DFT results

With MS1, we obtain for VGaO4 (No. 63) (on the lattice of AlVO4) a calculated lowest direct band-gap energy E_dir of 3.741 eV.
Calculations on SnZnAg2Se3Te (No. 8) with HSE06 hybrid DFT yield a calculated lowest direct band-gap energy E_dir of 0.588 eV and a directionally averaged hole effective mass (harmonic mean) of 0.215 m_e.
Calculations on ZrBaF6 (No. 225) (-0.75% biaxial strain in the (110) plane) with HSE06 hybrid DFT yield a calculated lowest direct band-gap energy E_dir of 9.182 eV, a median ħω of optical transitions of 14.84 eV, a total energy per atom referenced to zero strain of 0.887 meV per atom and an average in-plane stress (tensile positive) of -0.512 GPa.
Calculations on C10H9NO2 (No. 4) (at 2 GPa) with HISS yield a calculated lowest direct band-gap energy E_dir of 4.331 eV.
When unstrained ZrBaN2 (P4/nmm) is measured, the smallest direct gap is 1.99 eV (298 K, diffuse reflectance). Calculations on ZrBaN2 (No. 129) (-1.5% uniaxial strain along [001]) with HSE06 hybrid DFT yield a calculated lowest direct band-gap energy E_dir of 2.081 eV, a directionally averaged hole effective mass (harmonic mean) of 0.533 m_e, a total energy per atom referenced to zero strain of 1.429 meV per atom and a uniaxial stress σ (positive in tension) of -1.597 GPa.
With HSEsol, we obtain for InY5N6 (No. 10) a calculated lowest direct band-gap energy E_dir of 1.581 eV.
With PBE0@PBE, we obtain for Mg2SnF6 (No. 189) (+1% uniaxial strain along [0001], other dimensions held) a calculated lowest direct band-gap energy E_dir of 6.256 eV.
With r²SCAN+D3(BJ), we obtain for Al6InP7 (No. 160) (+2% uniaxial strain along [11-20], other dimensions held) a calculated lowest direct band-gap energy E_dir of 2.319 eV.
With HSE06 hybrid DFT, we obtain for Al3B3N3SbP2 (P31m) (+0.75% biaxial strain in the (0001) plane) a calculated lowest direct band-gap energy E_dir of 1.294 eV, a median ħω of optical transitions of 6.719 eV, a total energy per atom referenced to zero strain of 1.728 meV per atom and an average in-plane stress (tensile positive) of 3.071 GPa.
With HSE06+D3, we obtain for beta-tetrathiafulvalene (C6H4S4) (at 3 GPa) a calculated lowest direct band-gap energy E_dir of 2.410 eV and a directionally averaged hole effective mass (harmonic mean) of 1.793 m_e.
With HSE06+D3(BJ), we obtain for SnAlTe3 (No. 162) a calculated lowest direct band-gap energy E_dir of 1.307 eV.
With HSE06 hybrid DFT, we obtain for BaSrAu2S2F2 (P4mm) a calculated lowest direct band-gap energy E_dir of 1.395 eV.